Simulation summary

VASP (PBE-TS) gives SiO2 with the LAU topology at 250 K and 6 bar (single-component Kr) a barrier to molecular transport through the crystal of 7.49 RT and a common logarithm of the Henry constant in mmol per gram per bar of 2.11. r2SCAN meta-GGA predicts that a (110)-oriented B2 TiOs surface (Pm-3m) has a r²SCAN adsorption energy E_ads of molecularly adsorbed N2 of -1.51 eV. Our DFT code and PySCF (periodic CASCI) gives the chromium(III) impurity in Rb2NaGaF6 at a pressure of 3 gigapascals a ²E_g energy level of 1.950 eV, a ⁴T_2 absorption band maximum of 1.885 eV and an emission photon energy of 1.497 eV. HSE06 hybrid DFT gives Au3NbTe4 (P-43m) a calculated energy band gap of 1.57 eV. VASP (PBE, rigid bands) predicts that H|Ge1Si1|Br at −2.5% strain with 20×10¹² holes per cm² has a Stark shift ΔEg of 41 meV. r2SCAN meta-GGA predicts that monoclinic MgZn7C4O16 (Pm) has a hydrogenic donor binding energy of 60.86 meV, an effective Bohr radius of a hydrogenic donor of 10.3 Å and a static dielectric constant for point-charge screening of 11.6. r2SCAN, with faces that PET-OMat relaxed and DFT didn't gives hexagonal GdPtP (P-6m2) (face: (0 0 1)) a formation energy ΔEf of a 5 nm nanocrystal, based on slabs optimized with a machine-learning force field alone of -1.323 eV per atom. r2SCAN meta-GGA gives SrLaH5 (C2/m) a volume of 13.3 A^3/atom. an estimate of Ce³⁺'s light (PBEsol ΔSCF and a learned potential's force constants, scaled to measurement) predicts that cubic YOF (F-43m) has a predicted energy of the 5d–4f luminescence of Ce³⁺ of 3.49 eV. r2SCAN meta-GGA gives BaYPt2 (Pmmn) a volume of 26.1 A^3/atom. r2SCAN meta-GGA gives TmCuO2 (P63/mmc) (remark: 4f moments left out) a magnetic moment per atom of 0.00 μ_B/atom. Our DFT code (rVV10) gives Zn(bipyridine)[Pt(CN)4] at −0.4% strain a SO2 binding energy of 67.9 kJ/mol, a N2O binding energy of 32.7 kJ/mol, a density of 1.34 g/cc and a pore-limiting diameter (PLD) of 4.1 Å.